DFT results

| formula | symmetry | method | remark | result | measured |
|---|---|---|---|---|---|
| TiV3O8 | P1 | r2SCAN+U | - | largest atomic moment 0.81 μB; magnetisation 0.25 T; lead of parallel spins over the best other order 1 meV per magnetic atom | - |
| Gd2Co7B3 | P6/mmm | DFT (r2SCAN) | the magnetic order is undecided | largest atomic moment 7.30 μB; magnetisation 0.12 T; size of the spin polarisation at Fermi level 53 %; lead of parallel spins over the best other order -51 meV per magnetic atom | saturation moment per atom 0.875 μB |
| MgCrB4 | Pbam | DFT (r2SCAN) | - | largest atomic moment 1.85 μB; magnetisation 0.00 T; lead of parallel spins over the best other order -184 meV per magnetic atom | - |
| ScV2Al4 | I4/mmm | DFT (r2SCAN) | - | largest atomic moment 1.57 μB; magnetisation 0.00 T; size of the spin polarisation at Fermi level 0.00 %; lead of parallel spins over the best other order -133 meV per magnetic atom | - |
| Nd3MnBi5 | P63/mcm | DFT (PBEsol) | 4f moments left out | largest atomic moment 3.54 μB; magnetisation 0.16 T; size of the spin polarisation at Fermi level 32 %; lead of parallel spins over the best other order 16 meV per magnetic atom | - |
| CaCuO2 | P4/mmm | r2SCAN+U | - | largest atomic moment 0.55 μB; magnetisation 0.00 T | ordered moment 0.51 μB (for Cu) |
| Ag6(TeO6)(O2) | P-1 | r2SCANh | - | largest atomic moment 0.55 μB; magnetisation 0.00 T; lead of parallel spins over the best other order -1 meV per magnetic atom | - |
| Sr2FeN2 | P-1 | DFT (r2SCAN) | the magnetic order is undecided | largest atomic moment 2.62 μB; magnetisation 0.05 T; lead of parallel spins over the best other order -194 meV per magnetic atom | - |
| Ti2V4O9 | P-3c1 | r2SCAN+U | - | largest atomic moment 1.85 μB; magnetisation 0.00 T; lead of parallel spins over the best other order -83 meV per magnetic atom | - |
| Li2Fe3F8 | C2/m | hybrid DFT (HSE06) | the magnetic order is undecided | largest atomic moment 3.50 μB; magnetisation 0.89 T | - |
| Fe2Pd5 | C2/c | DFT (r2SCAN) | - | largest atomic moment 3.48 μB; magnetisation 0.96 T; size of the spin polarisation at Fermi level 66 %; lead of parallel spins over the best other order 46 meV per magnetic atom | - |
| Ba8Gd4Cu12O27 | C2/m | r2SCAN+U | - | largest atomic moment 6.89 μB; magnetisation 0.00 T; size of the spin polarisation at Fermi level 0.00 %; lead of parallel spins over the best other order -74 meV per magnetic atom | - |
| MnSn(BO3)2 | R-3 | r2SCAN+U | - | largest atomic moment 4.33 μB; magnetisation 0.00 T; lead of parallel spins over the best other order -1 meV per magnetic atom | saturation moment per atom 0.502 μB (powder, in a saturating field, 1.8 K, saturation magnetization in fields up to 14 T) |
| Mn2CoAl2B2 | Cmmm | DFT (r2SCAN) | - | largest atomic moment 2.33 μB; magnetisation 0.00 T; size of the spin polarisation at Fermi level 0.00 %; lead of parallel spins over the best other order -56 meV per magnetic atom | - |
| GdBiTe | P4/nmm | DFT (r2SCAN) | - | largest atomic moment 7.09 μB; magnetisation 0.00 T; size of the spin polarisation at Fermi level 0.00 %; lead of parallel spins over the best other order -7 meV per magnetic atom | - |
| Lu2Se | P6_3/mmc | DFT (r2SCAN) | - | largest atomic moment 0.20 μB; magnetisation 0.19 T; size of the spin polarisation at Fermi level 53 %; lead of parallel spins over the best other order 6 meV per magnetic atom | - |
| Zn2Fe7O12 | I4_1/amd | r2SCAN+U | - | largest atomic moment 4.02 μB; magnetisation 1.33 T; lead of parallel spins over the best other order -45 meV per magnetic atom | - |
| Ni6Rh7 | R-3m | DFT (r2SCAN) | - | largest atomic moment 1.12 μB; magnetisation 0.66 T; size of the spin polarisation at Fermi level 65 %; lead of parallel spins over the best other order 12 meV per magnetic atom | - |
| Fe2Ni8Ge | C2/m | DFT (r2SCAN) | - | largest atomic moment 3.08 μB; magnetisation 1.01 T; size of the spin polarisation at Fermi level 49 %; lead of parallel spins over the best other order 10 meV per magnetic atom | - |
| MgCoNi | Imma | DFT (r2SCAN) | - | largest atomic moment 1.86 μB; magnetisation 0.62 T; size of the spin polarisation at Fermi level 39 %; lead of parallel spins over the best other order 25 meV per magnetic atom | - |
| Rb2KCrCl6 | Fm-3m | hybrid DFT (HSE06) | the magnetic order is undecided | largest atomic moment 2.75 μB; magnetisation 0.00 T; lead of parallel spins over the best other order -1 meV per magnetic atom | - |
| Fe4Co8Ga3Ge | R-3m | DFT (r2SCAN) | - | largest atomic moment 2.99 μB; magnetisation 1.35 T; size of the spin polarisation at Fermi level 40 %; lead of parallel spins over the best other order 92 meV per magnetic atom | - |
| LaCoGe2 | Cmcm | DFT (r2SCAN) | - | largest atomic moment 1.05 μB; magnetisation 0.00 T; size of the spin polarisation at Fermi level 0.00 %; lead of parallel spins over the best other order -33 meV per magnetic atom | - |
| ZrFeCo | Imma | DFT (r2SCAN) | - | largest atomic moment 2.56 μB; magnetisation 0.75 T; size of the spin polarisation at Fermi level 14 %; lead of parallel spins over the best other order 35 meV per magnetic atom | - |